Calculated properties

Calculations on MoVSi3Ge (Cm) (+3% biaxial strain in the (100) plane) with r²SCAN (remark: without LO-TO splitting) yield a highest Γ-point phonon frequency of 401 cm⁻¹.

With HSE, we obtain for Cr2Ba2OSe2F2 (I4/mmm) (remark: not the ground state; without LO-TO splitting) a highest Γ-point phonon frequency of 340 cm⁻¹.

With EAM (force field), we obtain for Al3Ni5 (Cmmm) (+3% biaxial strain in the (010) plane) (remark: without LO-TO splitting) a highest Γ-point phonon frequency of 382 cm⁻¹.

Calculations on Hg3NCl3 (Pm) with r²SCAN (remark: without LO-TO splitting) yield a highest Γ-point phonon frequency of 531 cm⁻¹.

In experiments on Sn (I41/amd), the highest zone-centre phonon is 132.5 cm⁻¹ (β-Sn, Γ5 mode, neutron scattering). With GFN1-xTB (tight binding), we obtain for beta-tin (I41/amd) (remark: without LO-TO splitting) a highest Γ-point phonon frequency of 210 cm⁻¹.

With GGA-PBEsol, we obtain for B2PSb (C2/m) (remark: without LO-TO splitting) a highest Γ-point phonon frequency of 461 cm⁻¹.

Calculations on In4MgAs4Se (R3m) with GGA-PBEsol (remark: without LO-TO splitting) yield a highest Γ-point phonon frequency of 306 cm⁻¹.

Calculations on PbCdSn2Se4 (C2/m) (-1.5% biaxial strain in the (010) plane) with GGA-PBEsol (remark: without LO-TO splitting) yield a highest Γ-point phonon frequency of 154 cm⁻¹.

With PET-OMat-S (machine-learned potential), we obtain for SnAg3KSe4 (P-43m) (remark: without LO-TO splitting) a highest Γ-point phonon frequency of 234 cm⁻¹.

Calculations on Ti3Pt4 (I4/mmm) (-0.8% uniaxial strain along [100]) with MEAM (force field) (remark: without LO-TO splitting) yield a highest Γ-point phonon frequency of 318 cm⁻¹.

Calculations on Zr2Ge (I4/mcm) with DFT-LDA (remark: without LO-TO splitting) yield a highest Γ-point phonon frequency of 268 cm⁻¹.

Calculations on Zn2Cd4SeS3Te2 (C2) with revPBE0 (remark: without LO-TO splitting) yield a highest Γ-point phonon frequency of 278 cm⁻¹.

When In2O3 (Ia-3) is measured, the highest zone-centre phonon is 636 cm⁻¹ (at 10 K, by Raman spectroscopy, on a single crystal). With BLYP, we obtain for In2O3 (P63/mmc) (at 4 GPa) (remark: without LO-TO splitting) a highest Γ-point phonon frequency of 564 cm⁻¹.

With rVV10, we obtain for WTaS2Se2 (P3m1) (+3% biaxial strain in the (0001) plane) (remark: without LO-TO splitting) a highest Γ-point phonon frequency of 368 cm⁻¹.

Calculations on Ga2In2STe3 (P3m1) (-3% biaxial strain in the (0001) plane) with rVV10 (remark: without LO-TO splitting) yield a highest Γ-point phonon frequency of 273 cm⁻¹.

Calculations on Sc5Nb2O12 (C2/m) (-0.5% biaxial strain in the (100) plane) with GGA-PBEsol (remark: without LO-TO splitting) yield a highest Γ-point phonon frequency of 781 cm⁻¹.

With GGA-PBEsol, we obtain for SnPbSSe (R3m) (at 1.5 GPa) (remark: without LO-TO splitting) a highest Γ-point phonon frequency of 191 cm⁻¹.

With PET-OMat-S (machine-learned potential), we obtain for Al4GaInP2As4 (Cm) (remark: without LO-TO splitting) a highest Γ-point phonon frequency of 419 cm⁻¹.

With r²SCAN, we obtain for Zn2SnCdTe4 (C2/m) (+3% biaxial strain in the (010) plane, other dimensions held) (remark: without LO-TO splitting) a highest Γ-point phonon frequency of 134 cm⁻¹.

With GGA-PBEsol, we obtain for NiZrSi (P63mc) (remark: without LO-TO splitting) a highest Γ-point phonon frequency of 362 cm⁻¹.

With r²SCAN, we obtain for BeRbK3Sb2 (R3m) (remark: without LO-TO splitting) a highest Γ-point phonon frequency of 714 cm⁻¹.

Experiment gives GaAs (P63mc) a highest zone-centre phonon of 267 cm⁻¹ (nanostructure, Raman scattering at room temperature). Calculations on wurtzite gallium arsenide (P63mc) (-3% biaxial strain in the (11-20) plane) with r²SCAN (remark: without LO-TO splitting) yield a highest Γ-point phonon frequency of 283 cm⁻¹.

With rVV10, we obtain for PbCa2Br6 (C2/m) (remark: without LO-TO splitting) a highest Γ-point phonon frequency of 222 cm⁻¹.

Calculations on Cu2LiSi (Fm-3m) (at 5 GPa) with GGA-PBEsol (remark: without LO-TO splitting) yield a highest Γ-point phonon frequency of 471 cm⁻¹.